formula & space group & system & method & remark & result & experiment \\
\hline
monoclinic AgNCO & P2$_{1}$/m, No. 11 & at 4.5 GPa & GW (G₀W₀@PBE) & - & calculated smallest direct gap 4.818 eV & - \\
monoclinic Na$_{2}$PbHfSe$_{4}$ & P2/m, No. 10 & - & HSE06 hybrid DFT & - & calculated smallest direct gap 1.162 eV & - \\
monoclinic MgZnO$_{2}$ & C2/m, No. 12 & at 8 GPa & HSE06 hybrid DFT & - & calculated smallest direct gap 4.338 eV & MgZnO2 (alloy, P63mc): band gap = 4.5 eV (film) \\
rhombohedral CuInSi$_{2}$O$_{6}$ & R3, No. 146 & -0.5% biaxial strain in the (0001) plane & M06-SX & - & calculated smallest direct gap 3.209 eV & - \\
tetragonal CsGeN & P4/nmm, No. 129 & - & r2SCAN meta-GGA & - & calculated smallest direct gap 2.860 eV & - \\
orthorhombic BaSrZr$_{2}$O$_{6}$ & Imm2, No. 44 & +2% uniaxial strain along [100] & DFT (PBEsol) & - & calculated smallest direct gap 3.518 eV & - \\
rhombohedral SnPb$_{4}$Se$_{5}$ & R-3m, No. 166 & +2.4% uniaxial strain along [1-100] & OFR2 & doubtful: the gap is so narrow that the bands may be crossed or inverted & calculated smallest direct gap 0.326 eV & - \\
trigonal In$_{5}$Ga$_{3}$Te$_{4}$Se$_{4}$ & P3m1, No. 156 & - & HSE06+D3 & - & calculated smallest direct gap 0.714 eV & - \\
tetragonal Na$_{2}$La$_{2}$AsCl$_{5}$ & I4/mmm, No. 139 & - & GW (G₀W₀@HSE06) & - & calculated smallest direct gap 0.838 eV & - \\
2H-tungsten(IV) telluride & P6$_{3}$/mmc, No. 194 & - & r2SCAN+rVV10 & - & calculated smallest direct gap 1.061 eV & - \\
tetragonal MgZn$_{2}$Te$_{3}$ & I-4m2, No. 119 & - & r2SCAN meta-GGA & - & calculated smallest direct gap 2.104 eV & - \\
trigonal Li$_{2}$SrSe$_{2}$ & P-3m1, No. 164 & - & HSE03 & - & calculated smallest direct gap 4.024 eV; hole mass (harmonic mean over directions) 0.522 m_e & - \\